{"compound": "C5H15Cl2NPW", "space_group": "P-1", "method": "r²SCAN+rVV10 shifted to the HSE06 gap", "n(589 nm) at 10° from c": 1.80, "refractive index at 589 nm in a direction 19° from the a axis": 1.90, "RI at 589 nm (vibration direction 16° from b)": 1.97}
{"compound": "K2MoO2S2", "space_group": "C2/c", "method": "r²SCAN+rVV10 shifted to the HSE06 gap", "index of refraction at 589 nm approximately perpendicular to the bc-plane": 1.98, "refractive index at 589 nm for light polarized along b": 2.19, "n(589 nm) at 5° from c": 2.50}
{"compound": "triclinic C38H32F2N2Si2", "space_group": "P-1", "method": "r²SCAN+rVV10 shifted to the HSE06 gap", "refractive index at 589 nm in a direction 22° from the a axis": 1.73, "n(589 nm) at 18° from c": 1.87, "RI at 589 nm (vibration direction 25° from b)": 2.19}
{"compound": "monoclinic C14H12O8SZn", "space_group": "P2/c", "method": "r²SCAN+rVV10 shifted to the HSE06 gap", "refractive index at 589 nm for light polarized along b": 1.75, "n(589 nm) at 45° from c": 1.84, "refractive index at 589 nm in a direction 19° from the a axis": 1.92}
{"compound": "monoclinic Cs2PbCd2Te4", "space_group": "C2/m", "method": "r²SCAN+rVV10 shifted to the HSE06 gap", "n(589 nm) at 6° from c": 2.89, "refractive index at 589 nm for light polarized along b": 3.06, "index of refraction at 589 nm approximately perpendicular to the bc-plane": 3.07}
{"compound": "tetragonal thallium indium selenide", "experiment": "refractive index 2.99 (at 1150 nm, in the basal plane, Sellmeier fit to earlier ellipsometry data), refractive index 3.26 (at 1150 nm, along c, Sellmeier fit to earlier ellipsometry data)", "method": "r²SCAN+rVV10 shifted to the HSE06 gap", "n(E ⊥ c) at 589 nm": 3.39, "refractive index n_c at 589 nm": 3.38}
{"compound": "C2H2O4Pb", "space_group": "P212121", "method": "r²SCAN shifted to the HSE06 gap + SOC", "n_a(589 nm)": 1.92, "refractive index at 589 nm for light polarized along b": 1.86, "refractive index n_c at 589 nm": 1.89}
{"compound": "monoclinic lithium vanadium diphosphate", "space_group": "P2_1", "method": "r²SCAN+U shifted to the HSE06 gap", "index of refraction at 589 nm almost perpendicular to the ab-plane": 1.66, "refractive index at 589 nm for light polarized along b": 1.68, "refractive index at 589 nm in a direction 6° from the a axis": 1.71}
{"compound": "rhombohedral TiVO3", "space_group": "R-3", "method": "r²SCAN+U shifted to the HSE06 gap", "n(E ⊥ c) at 589 nm": 3.85, "refractive index n_c at 589 nm": 5.08}
{"compound": "orthorhombic yttrium dititanate", "space_group": "Cmc2_1", "experiment": "Y2Ti2O7 (Fd-3m): refractive index 2.34 (quoted bulk value)", "method": "r²SCAN shifted to the HSE06 gap", "n_a(589 nm)": 2.15, "refractive index at 589 nm for light polarized along b": 2.18, "refractive index n_c at 589 nm": 2.16}
{"compound": "monoclinic CsAcMnTe3", "space_group": "P2_1/m", "method": "r²SCAN+rVV10 shifted to the HSE06 gap", "n(589 nm) at 37° from c": 2.40, "refractive index at 589 nm for light polarized along b": 2.60, "refractive index at 589 nm in a direction 53° from the a axis": 2.63}
{"compound": "monoclinic K2Sc2HfSe6", "space_group": "C2/m", "method": "r²SCAN+rVV10 shifted to the HSE06 gap", "refractive index at 589 nm normal to the ab plane": 2.42, "n_a(589 nm)": 2.85, "refractive index at 589 nm for light polarized along b": 2.85}
{"compound": "triclinic C20H20CdN2O8", "space_group": "P-1", "method": "r²SCAN+rVV10 shifted to the HSE06 gap", "RI at 589 nm (vibration direction 32° from b)": 1.65, "refractive index at 589 nm in a direction 14° from the a axis": 1.84, "n(589 nm) at 44° from c": 1.94}
{"compound": "Rb2TlYCl6", "space_group": "P21/c", "method": "r²SCAN shifted to the HSE06 gap + SOC", "refractive index at 589 nm in a direction 28° from the a axis": 1.75, "n(589 nm) at 61° from c": 1.76, "refractive index at 589 nm for light polarized along b": 1.77}
{"compound": "monoclinic WO2(SeO3)", "space_group": "Cc", "method": "r²SCAN shifted to the HSE06 gap", "refractive index at 589 nm for light polarized along b": 2.09, "index of refraction at 589 nm approximately perpendicular to the bc-plane": 2.19, "n(589 nm) at 8° from c": 2.31}
{"compound": "Ba4Bi2O", "space_group": "P21/m", "method": "r²SCAN+rVV10 shifted to the HSE06 gap", "n(589 nm) at 10° from c": 3.62, "refractive index at 589 nm for light polarized along b": 4.05, "refractive index at 589 nm in a direction 32° from the a axis": 4.25}
{"compound": "triclinic MnZrV2O6", "space_group": "P1", "method": "r²SCAN+U shifted to the HSE06 gap", "n(589 nm) at 54° from c": 2.26, "refractive index at 589 nm in a direction 8° from the a axis": 2.36, "RI at 589 nm (vibration direction 45° from b)": 2.51}
{"compound": "monoclinic C6H8CdI2N4", "space_group": "C2/c", "method": "r²SCAN+rVV10 shifted to the HSE06 gap", "refractive index at 589 nm for light polarized along b": 1.85, "refractive index at 589 nm in a direction 4° from the a axis": 1.90, "index of refraction at 589 nm almost perpendicular to the ab-plane": 1.93}
{"compound": "rhombohedral B6Sb", "space_group": "R-3m", "method": "r²SCAN shifted to the HSE06 gap", "n(E ⊥ c) at 589 nm": 2.88, "refractive index n_c at 589 nm": 3.02}
{"compound": "BiAl2S4", "space_group": "P4/nnc", "method": "r²SCAN shifted to the HSE06 gap", "n(E ⊥ c) at 589 nm": 2.67, "refractive index n_c at 589 nm": 2.58}
{"compound": "orthorhombic NaPdGaO4", "space_group": "Imma", "method": "r²SCAN shifted to the HSE06 gap", "n_a(589 nm)": 2.20, "refractive index at 589 nm for light polarized along b": 2.52, "refractive index n_c at 589 nm": 2.37}
{"compound": "K2TlScBr6", "space_group": "R3", "method": "r²SCAN+rVV10 shifted to the HSE06 gap", "n(E ⊥ c) at 589 nm": 1.90, "refractive index n_c at 589 nm": 1.88}
{"compound": "triclinic chromium(II) orthophosphate", "space_group": "P-1", "method": "r²SCAN+U shifted to the HSE06 gap", "n(589 nm) at 43° from c": 1.73, "RI at 589 nm (vibration direction 18° from b)": 1.76, "refractive index at 589 nm in a direction 36° from the a axis": 1.78}
{"compound": "EuAtCl", "space_group": "Pnma", "method": "r²SCAN+rVV10 shifted to the HSE06 gap", "n_a(589 nm)": 2.12, "refractive index at 589 nm for light polarized along b": 2.13, "refractive index n_c at 589 nm": 2.10}
{"compound": "monoclinic Ba2PdUS6", "space_group": "C2/m", "method": "r²SCAN+rVV10 shifted to the HSE06 gap", "n(589 nm) at 6° from c": 3.07, "refractive index at 589 nm for light polarized along b": 3.80, "index of refraction at 589 nm approximately perpendicular to the bc-plane": 3.89}
{"compound": "N2O3", "space_group": "P212121", "method": "r²SCAN+rVV10 shifted to the HSE06 gap", "n_a(589 nm)": 2.14, "refractive index at 589 nm for light polarized along b": 1.96, "refractive index n_c at 589 nm": 1.86}
{"compound": "orthorhombic Pr3IrO7", "space_group": "Cmcm", "method": "r²SCAN shifted to the HSE06 gap", "n_a(589 nm)": 2.46, "refractive index at 589 nm for light polarized along b": 2.47, "refractive index n_c at 589 nm": 2.80}
{"compound": "tetragonal SrPr2Se4", "space_group": "I-42d", "method": "r²SCAN+rVV10 shifted to the HSE06 gap", "n(E ⊥ c) at 589 nm": 3.01, "refractive index n_c at 589 nm": 3.00}
{"compound": "rhombohedral Na6SeO6", "space_group": "R-3", "method": "r²SCAN shifted to the HSE06 gap", "n(E ⊥ c) at 589 nm": 1.71, "refractive index n_c at 589 nm": 1.77}
{"compound": "BaSbAsO6", "space_group": "P312", "method": "r²SCAN shifted to the HSE06 gap", "n(E ⊥ c) at 589 nm": 1.83, "refractive index n_c at 589 nm": 1.80}
{"compound": "shannonite (dilead oxide carbonate)", "method": "r²SCAN shifted to the HSE06 gap", "n_a(589 nm)": 2.14, "refractive index at 589 nm for light polarized along b": 2.01, "refractive index n_c at 589 nm": 2.14}
{"compound": "monoclinic Ag3HfF7", "space_group": "Cm", "method": "r²SCAN shifted to the HSE06 gap", "refractive index at 589 nm normal to the bc plane": 1.67, "refractive index at 589 nm for light polarized along b": 1.71, "refractive index n_c at 589 nm": 1.73}